Q: What does MACE-MPA-0 (machine-learned potential) give for copper(I) gallium oxide [R3m, no. 160] (uniaxial [1-100] strain of -0.5%)?
A: The E_strain is 0.091 meV/atom and the uniaxial stress σ (positive in tension) is -0.454 GPa.

Task: estimate the GGA-PBEsol result for rock-salt stannous telluride (biaxially strained by -1% in the (110) plane).
Answer: volume 30.5 Å3/atom
Experimentally, unstrained SnTe (Fm-3m) has a volume of 31.45 Å³/atom (diffraction).